PBEsol gives cubic NaSn3 intermetallic (space group No. 221) (+2.4% [001] uniaxial strain) (remark: doubtful) a mean Fermi velocity of 6.959 10⁵ m/s and an energy relative to the unstrained cell of 1.638 meV/atom.
PBE gives hexagonal HfN (hafnium mononitride) (space group No. 194) (+1% biaxial strain parallel to (0001)) (remark: doubtful) a mean Fermi velocity of 4.751 10⁵ m/s.
PBE+rVV10L gives full-Heusler Co2FeAl (+0.5% [001] uniaxial strain) a mean Fermi velocity of 6.397 10⁵ m/s and a largest spin moment on one atom of 2.750 μB. Measurements on CoFe0.5Al0.5 (Pm-3m) find an ordered moment of 2.68 μB (film, 10 nm, for Fe, 300 K, XMCD sum rules).
PBE gives L11 NiCu (at 4.5 GPa) a mean Fermi velocity of 3.451 10⁵ m/s.
r²SCAN+rVV10 predicts that trigonal zirconium molybdenum nitride (ZrMoN2) (space group No. 164) (+1% biaxial strain parallel to (11-20)) (remark: doubtful) has a mean Fermi velocity of 3.605 10⁵ m/s.
PBE gives rhombohedral Sc2TeSe (space group No. 166) (remark: doubtful) a mean Fermi velocity of 3.433 10⁵ m/s.
PBEsol gives hexagonal Zn (zinc) (space group No. 191) (remark: doubtful) a mean Fermi velocity of 12.61 10⁵ m/s.
PBEsol gives monoclinic indium gold antimonide (InAuSb2) (space group No. 12) (remark: doubtful) a mean Fermi velocity of 8.341 10⁵ m/s.
PBE+D3(BJ) predicts that LaZrBr2 (space group R3m) (+0.5% biaxial strain in the (0001) plane) has a mean Fermi velocity of 0.991 10⁵ m/s, an energy relative to the unstrained cell of 0.361 meV/atom and a mean in-plane stress, positive in tension of 0.364 GPa.
LAK gives TlGaBi2 (space group P4/mmm) (-0.8% uniaxial strain along [100]) (remark: doubtful) a mean Fermi velocity of 6.335 10⁵ m/s.
PBE predicts that orthorhombic ZrAl2Sn intermetallic (space group No. 25) (+1% [100] uniaxial strain) (remark: doubtful) has a mean Fermi velocity of 4.758 10⁵ m/s.
PBEsol predicts that β1-trinickel silicide (at 5 GPa) has a mean Fermi velocity of 1.700 10⁵ m/s, a Drude plasma energy (mean over directions) of 1.876 eV and a resistivity times mean free path, ρλ (mean over directions) of 24.02 10⁻¹⁶ Ω m².
revPBE predicts that CsCl-type cobalt aluminide (remark: doubtful) has a mean Fermi velocity of 2.894 10⁵ m/s.
rev-vdW-DF2 predicts that Ag2CoAl (space group P4/mmm) (at 6 GPa) has a mean Fermi velocity of 3.156 10⁵ m/s.
PBE+D3(BJ) predicts that cubic LiIn intermetallic (space group No. 221) has a mean Fermi velocity of 12.23 10⁵ m/s.
PBEsol predicts that tetragonal FePt2Ni intermetallic (space group No. 123) has a mean Fermi velocity of 3.405 10⁵ m/s, a spin polarisation near the Fermi level of -54.46 %, a largest spin moment on one atom of 3.106 μB, a Drude plasma energy (mean over directions) of 6.061 eV, a Drude plasma energy (in the basal plane) of 6.194 eV and a Drude plasma energy (along c) of 5.787 eV.